monoclinic FeAuBi3 (P21/m, #11) by PBEsol+SOC (remark: doubtful) → electronic DOS in a window of about ±0.2 eV centered on the Fermi energy 0.583 states/eV per atom
tetragonal TiPt5P (P4/mmm, #123), on the lattice of ScPt5P by hybrid DFT (HSE06) → electronic DOS in a window of about ±0.2 eV centered on the Fermi energy 0.412 states/eV per atom
cubic YTiInGa (F-43m, #216), on the lattice of YScInGa by r2SCAN+D3(BJ) → electronic DOS in a window of about ±0.2 eV centered on the Fermi energy 0.616 states/eV per atom, mean Fermi speed 4.428 10⁵ m/s, spin polarization near the Fermi level 30.93 %, highest spin magnetic moment among all atomic sites 1.559 μ_B
orthorhombic BaSrAu4 (Immm, #71) by hybrid DFT (HSE06) → electronic DOS in a window of about ±0.2 eV centered on the Fermi energy 0.269 states/eV per atom
Sr2ScAlO6 (Fm-3m), on the lattice of Sr2TiAlO6 by DFT (PBEsol) → electronic DOS in a window of about ±0.2 eV centered on the Fermi energy 0.790 states/eV per atom
orthorhombic Nb6Cu3Ag (Amm2, #38), -0.75% biaxial strain in the (010) plane by SG4 → electronic DOS in a window of about ±0.2 eV centered on the Fermi energy 0.610 states/eV per atom
orthorhombic NbMo4Si (Amm2, #38), +2% uniaxial strain along [001] by AM05 → electronic DOS in a window of about ±0.2 eV centered on the Fermi energy 0.828 states/eV per atom
cubic ZrHfRu2 (Fm-3m, #225), on the lattice of ZrNbRu2 by PBEsol+SOC → electronic DOS in a window of about ±0.2 eV centered on the Fermi energy 0.228 states/eV per atom, mean Fermi speed 4.676 10⁵ m/s
tetragonal MgNbGa2 (P4/mmm, #123) by DFT-LDA → electronic DOS in a window of about ±0.2 eV centered on the Fermi energy 0.520 states/eV per atom, mean Fermi speed 5.451 10⁵ m/s, arithmetic mean of the Voigt and Reuss shear moduli 59.57 GPa, Young's modulus (Voigt–Reuss–Hill average) 153.1 GPa, elastic tensor component C11 165.1 GPa, elastic tensor component C12 85.05 GPa
rhombohedral RuNiSn4 (R-3m, #166) by BEEF-vdW → electronic DOS in a window of about ±0.2 eV centered on the Fermi energy 0.575 states/eV per atom
orthorhombic Pt (Cmcm, #63) by DFT-LDA → electronic DOS in a window of about ±0.2 eV centered on the Fermi energy 1.696 states/eV per atom, mean Fermi speed 4.092 10⁵ m/s
Zr2RuSi2 (Immm) by BEEF-vdW → electronic DOS in a window of about ±0.2 eV centered on the Fermi energy 0.593 states/eV per atom
orthorhombic SnVGe2 (Pmc21, #26) by hybrid DFT (HSE06) (remark: doubtful) → electronic DOS in a window of about ±0.2 eV centered on the Fermi energy 0.534 states/eV per atom
Zr3RhGa3Ge2 (P-62m) by DFT-LDA → electronic DOS in a window of about ±0.2 eV centered on the Fermi energy 0.763 states/eV per atom
orthorhombic SrCuO2, -1% biaxial strain in the (010) plane by WC (remark: doubtful: a missing or small moment may come from starting with too little spin, or none) → electronic DOS in a window of about ±0.2 eV centered on the Fermi energy 0.173 states/eV per atom
orthorhombic W2PtPd3 (Pmm2, #25) by r2SCAN+SOC → electronic DOS in a window of about ±0.2 eV centered on the Fermi energy 0.515 states/eV per atom
face-centered cubic Pb by hybrid DFT (HSE06) → electronic DOS in a window of about ±0.2 eV centered on the Fermi energy 0.415 states/eV per atom, mean Fermi speed 17.09 10⁵ m/s
tetragonal CaMgRh2N2 (P4/mmm, #123) by hybrid DFT (HSE06) → electronic DOS in a window of about ±0.2 eV centered on the Fermi energy 0.332 states/eV per atom, elastic tensor component C11 150.7 GPa, elastic tensor component C12 27.90 GPa, elastic tensor component C13 73.99 GPa, elastic tensor component C33 709.8 GPa, elastic tensor component C44 38.13 GPa
tetragonal ZrIn3 (I4/mmm, #139), +1.2% biaxial strain in the (001) plane by MS-PBEl → electronic DOS in a window of about ±0.2 eV centered on the Fermi energy 0.376 states/eV per atom, mean Fermi speed 6.164 10⁵ m/s, strain energy 3.712 meV/atom, ⟨σ∥⟩ (tension positive) 2.185 GPa
monoclinic Sr2N2Cl (C2/c, #15), -1% biaxial strain in the (001) plane by DFT (PBEsol) → electronic DOS in a window of about ±0.2 eV centered on the Fermi energy 0.448 states/eV per atom, strain energy 1.255 meV/atom, ⟨σ∥⟩ (tension positive) -0.920 GPa
cubic Hf4N (Pm-3m, #221), -1.5% uniaxial strain along [001] by hybrid DFT (HSE06) → electronic DOS in a window of about ±0.2 eV centered on the Fermi energy 0.769 states/eV per atom, strain energy 2.312 meV/atom, longitudinal stress in uniaxial tension (+) or compression (−) -2.777 GPa
ZrTaSnTe6 (P3m1) by r2SCAN+D3(BJ) → electronic DOS in a window of about ±0.2 eV centered on the Fermi energy 0.433 states/eV per atom
trigonal Sc6O (P-31m, #162), at 1.5 GPa by hybrid DFT (HSE06) → electronic DOS in a window of about ±0.2 eV centered on the Fermi energy 1.059 states/eV per atom
LuCoIrGe2 (I-4m2) by DFT (PBEsol) → electronic DOS in a window of about ±0.2 eV centered on the Fermi energy 0.429 states/eV per atom
trigonal LaZnAs (P3m1, #156) by vdW-DF-C09 → electronic DOS in a window of about ±0.2 eV centered on the Fermi energy 0.117 states/eV per atom
trigonal MoPt2Au2 (P-3m1, #164), +2% uniaxial strain along [1-100] by DFT (PBEsol) → electronic DOS in a window of about ±0.2 eV centered on the Fermi energy 0.852 states/eV per atom, strain energy 2.353 meV/atom, longitudinal stress in uniaxial tension (+) or compression (−) 2.337 GPa
LuZnGa5 (P4/mmm) by WC → electronic DOS in a window of about ±0.2 eV centered on the Fermi energy 0.304 states/eV per atom
VPd (Pmma) by hybrid DFT (HSE06) → electronic DOS in a window of about ±0.2 eV centered on the Fermi energy 0.907 states/eV per atom, mean Fermi speed 3.688 10⁵ m/s
hexagonal ScRu3B2 (P6/mmm, #191) by DFT-LDA → electronic DOS in a window of about ±0.2 eV centered on the Fermi energy 0.611 states/eV per atom
cubic In3Sn (Pm-3m, #221) by hybrid DFT (HSE06) (remark: doubtful) → electronic DOS in a window of about ±0.2 eV centered on the Fermi energy 0.353 states/eV per atom
VRuCoSi3 (R3m), +2% biaxial strain in the (0001) plane by DFT (r2SCAN) (remark: doubtful: two programs disagree under PBEsol) → electronic DOS in a window of about ±0.2 eV centered on the Fermi energy 0.805 states/eV per atom, strain energy 11.24 meV/atom, ⟨σ∥⟩ (tension positive) 5.611 GPa
Mn2InSbO6 (R3), on the lattice of Mg2InSbO6 by DFT-LDA → electronic DOS in a window of about ±0.2 eV centered on the Fermi energy 0.258 states/eV per atom, spin polarization near the Fermi level 94.25 %, highest spin magnetic moment among all atomic sites 4.427 μ_B; vs measured: unstrained Mn2InSbO6 (alloy, R3): ordered moment = 3.2 μB (for Mn, 2 K, neutron powder diffraction)